DFT results

BiPt2Y2 (space group P4/mbm) / r2SCAN / volume 23 Å³/atom
Ba2Bi2NiTe2O12 (space group R-3) / r2SCAN / volume 14 Å³/atom
L12 ZrPt3 (space group Pm-3m) / r2SCAN / volume 16 Å³/atom [experiment: volume 15.88 Å³/atom (diffraction)]
Mg6Y4SiGe3 (space group P1) / PBEsol / volume 22 Å³/atom
GaCuV2 (space group P21/m) / r2SCAN+rVV10 / volume 13 Å³/atom
Sr3InGaSn2 (space group Imm2) / r2SCAN / volume 33 Å³/atom
In5As2P2Sb (space group P1) / PBEsol / volume 28 Å³/atom
HgCsFCl2 (space group P21/m) / r2SCAN / volume 28 Å³/atom
Pt5IrMo2 (space group Amm2) / r2SCAN / volume 15 Å³/atom
AlSCl (space group P3m1) / LDA / volume 22 Å³/atom
PdCs2S2 (space group Cmc21) / PBEsol / volume 29 Å³/atom
BiCdAsO5 (space group P-1) / PBEsol / volume 14 Å³/atom